DFT results

Crystal & Symmetry & experiment & Theory & Modulus of rigidity [GPa] & Modulus of elasticity [GPa] \\
\hline
tetragonal Sn2Zn3Li2S8 & P-4, no. 81 & - & r2SCAN meta-GGA & 24 & 60 \\
triclinic Al2Fe3Si3 & P-1, no. 2 & shear modulus 102 GPa (polycrystal, 98% dense, ultrasonic sound velocities), Young's modulus 249 GPa (polycrystal, 98% dense, ultrasonic sound velocities) & r²SCAN+rVV10 & 135 & 326 \\
tetragonal Ga5NiMg & P4/mmm, no. 123 & - & r2SCAN meta-GGA & 18 & 50 \\
cubic Rb3TeF & Pm-3m, no. 221 & - & r²SCAN+rVV10 & 14 & 35 \\
monoclinic Al3FeBe2O8 & P21/m, no. 11 & - & r²SCAN+U & 143 & 355 \\
RbCaAu2As2 & P-6m2 & - & r2SCAN meta-GGA & 22 & 57 \\
tetragonal Cu2Ag5I8 & P-42m, no. 111 & - & r2SCAN meta-GGA & 6 & 16 \\
trigonal Al13AsP10Se3 & P3, no. 143 & - & r²SCAN+rVV10 & 43 & 108 \\
tetragonal Al4GaNiCoZr & I4mm, no. 107 & - & r2SCAN meta-GGA & 97 & 232 \\
monoclinic HfPdF8 & C2/m, no. 12 & - & r²SCAN+rVV10 & 21 & 54 \\
CsGaSe2-mC64 & C2/c & - & r2SCAN meta-GGA & 13 & 33 \\
tetragonal Al2Zn2Ir3 & I4/mmm, no. 139 & - & r2SCAN meta-GGA & 115 & 292 \\
monoclinic AgGeF5 & C2/c, no. 15 & - & r2SCAN meta-GGA & 12 & 32 \\
rhombohedral Ni2Li3 & R-3m, no. 166 & - & DFT (PBEsol) & 30 & 75 \\
G-phase Pd16Hf6Si7 & - & - & DFT-LDA & 82 & 219 \\
Ni5MnO6 & P-3m1 & - & r²SCAN+U & 100 & 257 \\
TiW4C5 & P63/mmc & - & r2SCAN meta-GGA & 274 & 660 \\
Cd30SnSe22S10 & Cm & - & r²SCAN+rVV10 & 15 & 40 \\
Rb6Cu3Mn2TaSe4S8 & Fddd & - & r2SCAN meta-GGA & 10 & 25 \\
monoclinic Th4N5H & P2/m, no. 10 & - & r2SCAN meta-GGA & 52 & 136 \\
PbI2 & I41/amd & PbI2 (CdI2 type, P-3m1): shear modulus 6.59 GPa (298 K, Hill average of single-crystal elastic constants, Brillouin scattering) & r²SCAN+rVV10 & 9 & 23 \\
tetragonal NiAc2O4 & I4/mmm, no. 139 & - & r²SCAN+U & 75 & 193 \\
tetragonal AlLaSi & I41md, no. 109 & - & r2SCAN meta-GGA & 59 & 142 \\
hexagonal Lu2O2S & P63/mmc, no. 194 & - & r2SCAN meta-GGA & 72 & 184 \\